Crystal	Symmetry	Case	observed	Theory	Remark	Result
MnFe2Co3(100) surface	Cmmm, No. 65	8.3 Å thick layer	-	r2SCAN meta-GGA	-	γ_surf 2.48 J/m2
CaRhNiSi2(100) surface	I-4m2, No. 119	4.0 Å thick layer	-	r²SCAN+rVV10	-	density of states within about 0.2 eV of the Fermi energy 0.519 states/eV per atom
WMoS2Se2	P3m1, No. 156	-	WMoS2Se2 (alloy, P63/mmc): optical gap 1.74 eV (nanostructure, UV-Vis absorbance)	HSE06+D3(BJ)	-	theoretical widest DOS gap near the Fermi level EF 1.347 eV; theoretical highest occupied to lowest unoccupied eigenvalue gap 1.347 eV
WRuPdSi3	Pmm2	-	-	r2SCAN meta-GGA	-	unit-cell parameter a 4.097 Å; b-axis length 4.106 Å; lattice constant c 5.710 Å; ρ_calc 8.221 g cm⁻³; ⟨dNN⟩ 2.478 Å; average bond length from Pd to its 8 closest atoms 2.515 Å
YNbN2	P6_3/mmc, No. 194	vanadium-on-Nb substitution, site fraction 1/8	-	DFT (PBEsol)	-	ΔE_sub 1.19 eV
MgCdZnSe3	Imm2, No. 44	-	-	DFT (PBEsol)	-	bulk modulus B0 54 GPa
Pt4NiCu11	Fmmm, No. 69	neutral Cu vacancy (site 4 of 5), 32-atom simulation cell	-	HSE12s	-	density of states within about 0.4 eV of the Fermi energy 0.306 states/eV per atom
Rb2TiBr4I2(010) surface	C2/m, No. 12	11.2 Å thick layer	-	AM05	doubtful: it includes the strain energy of another functional's geometry	γ_surf 0.08 J/m2
NbWS2Se2	Cm, No. 8	Cl-on-S substitution (site 3 of 4), site fraction 1/8	-	GFN1-xTB (tight binding)	doubtful: the average over energy may be far from the value at the Fermi level itself, and can even change the other way	density of states within about 0.4 eV of the Fermi energy 0.508 states/eV per atom
NiWO4	P2/c, No. 13	Au-on-Ni substitution, site fraction 1/4	-	r2SCAN meta-GGA	not the ground state	ΔE_sub 4.28 eV
ε-InSe	P-6m2, No. 187	-	band gap 1.31 eV (4 K, near-band-edge photoluminescence peak)	r²SCAN+D3(BJ)	-	theoretical widest DOS gap near the Fermi level EF 0.834 eV; theoretical highest occupied to lowest unoccupied eigenvalue gap 0.834 eV
CoPd4Al5	P4/mmm	(101) surface, 5.8 Å film	-	HSE06 hybrid DFT	doubtful: it includes the strain energy of another functional's geometry	γ_surf 1.89 J/m2
LaCoNiAs2	I-4m2, No. 119	-	-	DFT (PBEsol)	-	theoretical band gap 0.00 eV
alpha-TiPd(100) surface	-	9.1 Å thick layer	-	HSE12s	-	theoretical band gap 0.00 eV
Ge2SeO3	P2_1, No. 4	-	-	MACE-MPA-0 (machine-learned potential)	-	V/N 18.7 A^3/atom
VRh3	P63/mmc	neutral Rh vacancy, 24-atom cell	-	HSE03	-	density of states within about 0.4 eV of the Fermi energy 0.648 states/eV per atom
CoPtNi2(100) surface	I-4m2, No. 119	3.6 Å thick layer	-	HISS	doubtful: the cells may be in different spin or electronic states, so their differences needn't come from the stated change	workfunction 4.70 eV
Sc5IrZn4	P4/mmm, No. 123	-	-	r2SCAN meta-GGA	-	density of states within about 0.4 eV of the Fermi energy 0.643 states/eV per atom
chalcopyrite CdSnP2	I-42d	Hg substituting for Cd, 1 in 8	-	r2SCAN meta-GGA	-	ΔE_sub 0.67 eV
AuAgCuIn(11-20) surface	P3m1, No. 156	7.5 Å thick layer	-	r²SCAN+SOC	-	density of states within about 0.2 eV of the Fermi energy 0.333 states/eV per atom
Y8GaTe4S3	R-3m	Se substituting for Te (site 1 of 2), 1 in 8	-	DFT-LDA	doubtful: it includes the strain energy of another functional's geometry	ΔE_sub -0.82 eV
Au2SnSb(11-20) surface	R-3m, No. 166	6.1 Å thick layer	-	r2SCAN meta-GGA	-	workfunction 4.70 eV
CoAg3Cu2	P3m1	(11-20) surface, 4.1 Å film	-	DFT (PBEsol)	-	net spin moment 0.30 μB/atom
Hf2CoSn(010) surface	P2_1/m, No. 11	7.2 Å thick layer	-	DFT (PBEsol)	-	γ_surf 1.82 J/m2
ilmenite CdSnO3	-	Be-on-Sn substitution, site fraction 1/8	undoped CdSnO3 (ilmenite, R-3): band gap 3.07 eV	TASK	-	theoretical widest DOS gap near the Fermi level EF 2.365 eV; theoretical highest occupied to lowest unoccupied eigenvalue gap 0.309 eV
Zr12O3N	P312, No. 149	-	-	MACE-MPA-0 (machine-learned potential)	-	bulk modulus B0 134 GPa
PdTe4	Pmna	-	-	r²SCAN+D3(BJ)	-	density of states within about 0.4 eV of the Fermi energy 0.469 states/eV per atom
ordered In0.75Ga0.25P	R3m, No. 160	Zn-on-In substitution (site 2 of 6), site fraction 1/18	In0.75Ga0.25P (P63mc): band gap 1.6 eV (nanostructure, 10 K, photoluminescence assigned to band-to-band emission)	N12	-	theoretical widest DOS gap near the Fermi level EF 0.551 eV; theoretical highest occupied to lowest unoccupied eigenvalue gap 0.000 eV
LiTl2FeF6	Fm-3m, No. 225	-	-	r²SCAN+rVV10	-	theoretical widest DOS gap near the Fermi level EF 2.385 eV; theoretical highest occupied to lowest unoccupied eigenvalue gap 2.385 eV
Pb3Sn2S5	Immm, No. 71	neutral Pb vacancy (site 2 of 2), 30-atom simulation cell	-	r2SCAN meta-GGA	-	theoretical widest DOS gap near the Fermi level EF 0.406 eV; theoretical highest occupied to lowest unoccupied eigenvalue gap 0.406 eV
ordered Mg0.5Zn0.5O(100) surface	Pmma, No. 51	10.6 Å thick layer	-	DFT (PBEsol)	-	γ_surf 0.88 J/m2
RaAgPoF(100) surface	P4/nmm, No. 129	9.4 Å thick layer	-	HSE06 hybrid DFT	-	theoretical band gap 1.29 eV